MoPtTe4 in P2/m
functional: rev-vdW-DF2
E_form: -0.12 eV per atom

AlGaP2 in Cm, ordered Cm structure with 44% unlike-atom pairs
functional: r2SCAN meta-GGA
mean atomic volume: 20.4 A^3/atom

AlZr3Ta2 in R32
functional: PW91
electronic density of states near the Fermi level (within about 0.2 eV): 1.073 states/eV per atom

zinc-blende ZnSe in F-43m
functional: DFT (PBE)
mean atomic volume: 23.6 A^3/atom
experimental value: volume 22.55 Å³/atom (diffraction)

Mg2CdPAs in P3m1, +1.2% biaxial strain in the (0001) plane
functional: DFT (PBE)
cell length a: 4.296 Å
unit-cell edge length c: 6.747 Å
crystallographic density Dx: 4.110 g/cm3
avg. NN distance rNN: 2.701 Å
minimum first-shell distance around Cd: 2.685 Å
longest Cd–neighbour distance in the first coordination sphere: 2.699 Å

TiW in Cmmm, +1% biaxial strain in the (001) plane
functional: DFT (PBEsol)
mean atomic volume: 15.8 A^3/atom

Ni13Mg2Ca3 in R-3m
functional: DFT (PBE)
maximum site-projected spin moment: 0.390 μ_B

Mn6Fe3GeSi2 in P-3m1, ε_biax = -2.25% in the (0001) plane
functional: DFT (PBEsol)
mean atomic volume: 10.4 A^3/atom

AlIn7As8 in P-42m
functional: PBE+D3(BJ)
mean atomic volume: 28.2 A^3/atom

AgCo in P2/m, in the CoCu lattice
functional: DFT (PBE)
net magnetization: 0.71 μ_B/atom

AlInO3 in R32, ε_biax = +2% in the (10-10) plane
functional: HSE06@PBE
theoretical Eg: 4.02 eV

CoPdTe2Se2 in P2/m
functional: DFT (PBEsol)
theoretical Eg: 0.00 eV